Computed values

At the GGA-PBE level, hexagonal chromium disilicide (at 1.5 GPa) (remark: without LO-TO splitting) shows a highest zone-center phonon frequency of 472 cm⁻¹. Experiment gives CrSi2 (P6422) at ambient pressure a highest zone-centre phonon of 456 cm⁻¹ (single crystal, 295 K, circularly polarised Raman).
According to MACE-MPA-0 (machine-learned potential), Cu3 Ni1 Pt2 (P-3m1, trigonal) (remark: without LO-TO splitting) has a highest zone-center phonon frequency of 240 cm⁻¹.
According to GGA-PBE, Ga2 La1 O6 Y1 (P-3m1, trigonal) (on the lattice of LaYLu2O6) (remark: without LO-TO splitting) has a highest zone-center phonon frequency of 503 cm⁻¹.
According to MACE-MPA-0 (machine-learned potential), Al1 In2 O6 Sc1 (Cm, monoclinic) (remark: doubtful: it relaxed to a cell whose proportions differ from the given one's by over 8%; without LO-TO splitting) has a highest zone-center phonon frequency of 743 cm⁻¹.
According to SevenNet-l3i5+D3(BJ) (machine-learned potential), ordered Cd0.5Zn0.5O (R3m, rhombohedral) (remark: without LO-TO splitting) has a highest zone-center phonon frequency of 538 cm⁻¹.
According to GGA-PBE, cubic cadmium(II) telluride (remark: without LO-TO splitting) has a highest zone-center phonon frequency of 134 cm⁻¹. Experimentally, it has a highest zone-centre phonon of 141 cm⁻¹ (Raman scattering).
At the PET-OMAD-S (machine-learned potential) level, a 2D slab of Mo1 S1 Se1 (on the lattice of ZrSSe) (remark: without LO-TO splitting) shows a highest zone-center phonon frequency of 242 cm⁻¹.
According to PET-OMat-S (machine-learned potential), Co1 I6 Mn1 Tl2 (P-3m1, trigonal) (remark: without LO-TO splitting) has a highest zone-center phonon frequency of 150 cm⁻¹.
According to DFT-LDA, hcp copper (P63/mmc, hexagonal) (remark: without LO-TO splitting) has a highest zone-center phonon frequency of 270 cm⁻¹.
According to GGA-PBEsol, zinc-blende aluminium arsenide (+2.25% biaxial strain in the (001) plane, other dimensions held) (remark: without LO-TO splitting) has a highest zone-center phonon frequency of 336 cm⁻¹. In the lab, unstrained AlAs (zinc blende, F-43m) shows a highest zone-centre phonon of 363 cm⁻¹ (Raman).
At the GGA-PBE level, As2 Ga3 P1 (P3m1, trigonal) (-0.75% biaxial strain in the (0001) plane) (remark: without LO-TO splitting) shows a highest zone-center phonon frequency of 344 cm⁻¹.
At the DFT-LDA level, ordered Si0.5Sn0.5 (R-3m, rhombohedral) (remark: without LO-TO splitting) shows a highest zone-center phonon frequency of 392 cm⁻¹.